Simulation summary

In the lab, CaF2 (Fm-3m) shows a band gap of 12.0 eV. At the DD-RSH-CAM level, cotunnite-type CaF₂ shows a calculated band gap of 13.41 eV.
According to SevenNet-0 (machine-learned potential), a neutral Cd antisite on the Hg site in orthorhombic Cd₃HgTe₄ (Pmm2, no. 25) (32-atom supercell, referenced to the pure elements) has a defect formation energy of -0.61 eV.
At the MACE-MPA-0 (machine-learned potential) level, tetragonal Ru₂GeSn (P4/mmm, no. 123) shows an energy of formation of -0.13 eV/atom.
According to r2SCAN+SOC, the tetragonal K₂UO₄ (001) surface (I4/mmm, no. 139) (6.6 Å thick layer) has an electron affinity of 1.84 eV.
At the PBEsol+U level, the tetragonal SrCaCr₂O₈ (100) surface (I4̄m2, no. 119) (7.4 Å thick layer) shows a calculated smallest direct gap of 2.963 eV.
At the PET-OMat-S (machine-learned potential) level, rhombohedral Fe₂Sb₃ (R3̄c, no. 167) shows a volume of 19.3 Å³/atom.
At the DFT (PBEsol) level, the tetragonal MgRhZn (001) surface (I4/mmm, no. 139) (6.8 Å thick layer) shows a surface energy of 0.83 J/m2.
At the AM05 level, monoclinic Ca₃Y₃P₃TeS₂ (Cm, no. 8) (remark: doubtful: it includes the strain energy of another functional's geometry) shows an energy of mixing from CaYPTe and CaYPS in the R3m structure of 23.50 meV/atom.
According to rev-vdW-DF2, Si substituting for Ge (5-fold site) in La3Pd4Ge4 (C2/m) (1 in 12) (remark: doubtful: it includes the strain energy of another functional's geometry) has a substitution energy of -0.22 eV.
At the r2SCAN+rVV10 level, the hexagonal NiZn₂Al₆ (101̄0) surface (P6̄2m, no. 189) (11.9 Å thick layer) shows a density of states within about 0.2 eV of the Fermi level of 0.321 states/eV per atom.
At the DFT (r2SCAN) level, a neutral Y antisite on the Pd site (next to 3 Tl and 6 Y) in trigonal YPdTl (P31m, no. 157) (27-atom supercell) shows a mean outward shift of the defect site's first shell of neighbours of 0.160 Å and a largest shift of a host atom of 0.424 Å.
At the PET-OMAD-S (machine-learned potential) level, the orthorhombic TiMo₃ (010) surface (Cmmm, no. 65) (4.5 Å thick layer) shows a surface energy of 2.58 J/m2.
At the hybrid DFT (HSE06) level, a neutral Ti-on-Ni antisite in TiNi2Al (P63/mmc) (32-atom cell, from the pure elements) (remark: doubtful: it includes the strain energy of another functional's geometry) shows a defect formation energy of 2.03 eV.
At the hybrid DFT (HSE06) level, Pb substituting for Al in MnAl12 (Im-3) (1 in 24) (remark: doubtful: it includes the strain energy of another functional's geometry) shows a substitution energy of 1.58 eV.
According to SCAN, hexagonal Nb₂W₅C₂N₅ (P6̄m2, no. 187) has a density of states within about 0.4 eV of the Fermi level of 0.332 states/eV per atom.
According to PET-OMAD-S (machine-learned potential), a neutral vacant In site (site 2 of 4) in orthorhombic In₆P₂As₃Sb (Pmm2, no. 25) (24-atom supercell, referenced to the pure elements) has a defect formation energy of 3.66 eV.
At the MS-PBEl level, AgPdAuSn4 (P2/m) (remark: doubtful: it includes the strain energy of another functional's geometry) shows an energy of formation of -0.27 eV/atom.
According to DFT (r2SCAN), CsRbAg6S4 (C2/m) has an energy of formation of -0.53 eV/atom.
According to r2SCAN+D3(BJ), a 2D form of 4Hb-TaS₂ (number of layers: 1) has a mean distance to the nearest neighbour of 2.467 Å, a height between the outermost atoms of 3.033 Å and a lattice constant a of 3.371 Å.
According to hybrid DFT (HSE06), the trigonal BaCa₂P₂ (101̄1) surface (P3̄m1, no. 164) (14.5 Å thick layer) has a calculated smallest direct gap of 2.277 eV.
At the hybrid DFT (HSE06) level, the rhombohedral CdInPSe (112̄0) surface (R3m, no. 160) (10.5 Å thick layer) shows a surface energy of 0.48 J/m2.
At the SevenNet-0 (machine-learned potential) level, ScRuNiZn (F-43m) shows a volume of 14.4 Å³/atom.
According to hybrid DFT (HSE06), the tetragonal ZrCo₄P₂ (001) surface (P4₂/mnm, no. 136) (7.0 Å thick layer) (remark: doubtful: it includes the strain energy of another functional's geometry) has a surface energy of 2.02 J/m2.
At the PET-OMat-S (machine-learned potential) level, tetragonal YAgS₂ (P4̄2₁m, no. 113) shows a shear modulus (Hill average) of 31.58 GPa, a Young's modulus (Hill average) of 81.31 GPa, an elastic constant C11 of 104.4 GPa, an elastic constant C12 of 50.93 GPa, an elastic constant C13 of 44.34 GPa and an elastic constant C33 of 89.17 GPa.
At the hybrid DFT (HSE06) level, the (11-20) surface of TiAuAl (P-6m2) (4.3 Å film) (remark: doubtful: it includes the strain energy of another functional's geometry) shows a surface energy of 1.68 J/m2.
According to mBEEF, K at the La position (site 1 of 2) in bixbyite La₂O₃ (1 in every 16 substituted) has a net spin moment of the cell of 2 μB and a largest spin moment on one atom of 0.132 μB.
At the HSE03 level, the cubic WAl (111) surface (Fd3̄m, no. 227) (10.8 Å thick layer) shows a density of states within about 0.2 eV of the Fermi level of 0.356 states/eV per atom.
At the DFT (r2SCAN) level, a sheet of TaSn3S6Se2 shows a density of states within about 0.4 eV of the Fermi level of 0.164 states/eV per atom.
According to DFT (PBEsol), the orthorhombic La₂GeS₅ (100) surface (Pbam, no. 55) (3.9 Å thick layer) has a calculated smallest direct gap of 0.784 eV.
At the DFT (r2SCAN) level, a thin film exposing the (100) face of PdAg₃ (approximately 12 Å in thickness, {0001}-oriented with respect to the parent hexagonal axes) shows a density of states within about 0.2 eV of the Fermi level of 0.256 states/eV per atom.
At the hybrid DFT (HSE06) level, orthorhombic CaV₂O₅ (Pmmn, no. 59) (remark: doubtful) shows a calculated widest gap near the Fermi level of 3.374 eV.
According to BEEF-vdW, a neutral N antisite on the As site (site 2 of 2) in trigonal GaAl₂N₂As (P3m1, no. 156) (48-atom supercell) has a density of states within about 0.4 eV of the Fermi level of 0.086 states/eV per atom.